{"formula": "ordered UAs0.5P0.5", "sg": "R-3m", "xc": "DFT-PBE", "maximum local magnetic moment [μB]": 1.86, "μ0M [T]": 0.00, "absolute DOS spin polarization at EF [%]": 0.0, "FM stabilisation energy against the most favourable competing order [meV per magnetic atom]": -16}
{"formula": "NbWS4", "sg": "Pm", "xc": "r2SCAN+rVV10", "total magnetic moment per atom [Bohr magnetons per atom]": 0.0}
{"formula": "Y2Ta7Ru3B8", "sg": "Pmmm", "xc": "DFT-PBE", "formation energy [eV per atom]": -0.7}
{"formula": "CsP3O8", "sg": "P1", "xc": "DFT (r2SCAN)", "computed band gap [eV]": 5.8}
{"formula": "RbBrF2", "sg": "I4/mcm", "xc": "hybrid DFT (HSE06)", "computed minimum direct band gap [eV]": 4.39}
{"formula": "MnC2O5", "sg": "C2", "xc": "DFT-PBE", "ρ [g/cm^3]": 1.90, "signed distance to the hull of all other phases (positive above) [meV atom⁻¹]": 93, "atomization energy per atom [eV per atom]": 5.72}
{"formula": "NiVO3", "sg": "P-1", "xc": "r2SCAN+U", "ρ [g/cm^3]": 5.32, "signed distance to the hull of all other phases (positive above) [meV atom⁻¹]": 15}
{"formula": "Zn(IO3)(OH)", "sg": "Cc", "xc": "r2SCAN+D4", "total magnetic moment per atom [Bohr magnetons per atom]": 0.0}
{"formula": "Li2Pt(OH)6", "sg": "P-3", "xc": "hybrid DFT (HSE06)", "computed minimum direct band gap [eV]": 4.57}
{"formula": "Cs4I3F", "sg": "I-4m2", "xc": "r2SCAN+rVV10", "volume per atom [Å³/atom]": 44}
{"formula": "Tl2SiS3", "sg": "P-1", "xc": "hybrid DFT (HSE06)", "computed minimum direct band gap [eV]": 2.74, "observed": "band gap = 2.6 eV"}
{"formula": "CaPt(CN)4", "sg": "P4/mmm", "xc": "DFT (r2SCAN)", "formation energy [eV per atom]": -0.2}
{"formula": "TlFe(SeO4)2", "sg": "P-3", "xc": "hybrid DFT (HSE06)", "computed minimum direct band gap [eV]": 3.39}
{"formula": "technetium hexafluoride", "sg": "R-3m", "xc": "r2SCAN+rVV10", "ρ [g/cm^3]": 2.89, "signed distance to the hull of all other phases (positive above) [meV atom⁻¹]": 42, "atomization energy per atom [eV per atom]": 3.85, "observed": "TcF6 (cubic, Im-3m): density = 3 g/cm³ (298 K)"}
{"formula": "La4N3F3", "sg": "Pmma", "xc": "DFT (r2SCAN)", "total magnetic moment per atom [Bohr magnetons per atom]": 0.0}
{"formula": "V3TeBr7", "sg": "P3m1", "xc": "r2SCAN+rVV10", "formation energy [eV per atom]": -1.1}
{"formula": "BaMgTe2", "sg": "P2/m", "xc": "HSEsol", "computed minimum direct band gap [eV]": 2.33, "ρ [g/cm^3]": 4.53}
{"formula": "Na2CuCoF6", "sg": "P1", "xc": "DFT (r2SCAN)", "computed minimum direct band gap [eV]": 0.87}
{"formula": "VMo3Ni2B4", "sg": "Pmm2", "xc": "DFT (r2SCAN)", "bulk modulus B0 [GPa]": 306}
{"formula": "RbCuF4", "sg": "P-62m", "xc": "DFT (r2SCAN)", "ρ [g/cm^3]": 4.11, "signed distance to the hull of all other phases (positive above) [meV atom⁻¹]": -21, "atomization energy per atom [eV per atom]": 3.56}
{"formula": "potassium hexafluorovanadate(V)", "sg": "R-3", "xc": "r2SCAN+rVV10", "formation energy [eV per atom]": -3.1}
{"formula": "Eu2RhIr", "sg": "Amm2", "xc": "DFT-PBE", "ρ [g/cm^3]": 9.81, "signed distance to the hull of all other phases (positive above) [meV atom⁻¹]": 94, "atomization energy per atom [eV per atom]": 4.60, "N(EF) [per eV per atom]": 1.76}
{"formula": "NiAs-type CuSn", "sg": "P63/mmc", "xc": "DFT (r2SCAN)", "volume per atom [Å³/atom]": 19, "observed": "volume = 19.33 Å³/atom (diffraction)"}
{"formula": "YCrO4", "sg": "I41/a", "case": "double counting: following, kelvin: 600", "xc": "PBEsol+DMFT at 600 K, paramagnetic", "DMFT band gap in the paramagnetic phase [eV]": 0.0, "largest long-lived local moment of the paramagnet along a single axis from dynamical mean-field theory [μB]": 1.0, "largest single-axis instantaneous local moment from dynamical mean-field theory [μB]": 1.80}
{"formula": "PuFe4P12", "sg": "Im-3", "xc": "DFT (r2SCAN)", "formation energy [eV per atom]": -0.6}
{"formula": "Ca2PN3", "sg": "Cmce", "xc": "DFT (r2SCAN)", "ρ [g/cm^3]": 3.38, "signed distance to the hull of all other phases (positive above) [meV atom⁻¹]": -228, "atomization energy per atom [eV per atom]": 4.98}
{"formula": "ordered Na0.25Li0.75Cl", "sg": "I-42m", "xc": "HSEsol", "computed band gap [eV]": 6.8}
{"formula": "NaFe(AsO4)(OH)", "sg": "Cc", "xc": "r2SCAN+U", "total magnetic moment per atom [Bohr magnetons per atom]": 0.0}
{"formula": "AuSnF8", "sg": "P1", "case": "spin polarization neglected", "xc": "DFT (r2SCAN)", "formation energy [eV per atom]": -1.8}
{"formula": "U5N4S", "sg": "P63/mmc", "xc": "DFT (r2SCAN)", "formation energy [eV per atom]": -1.5}
{"formula": "europium oxyhydroxide", "sg": "R3m", "xc": "r2SCAN+rVV10", "computed minimum direct band gap [eV]": 0.33}
{"formula": "Ca4VO5", "sg": "R-3m", "xc": "DFT (r2SCAN)", "maximum local magnetic moment [μB]": 2.12, "μ0M [T]": 0.00, "FM stabilisation energy against the most favourable competing order [meV per magnetic atom]": -246}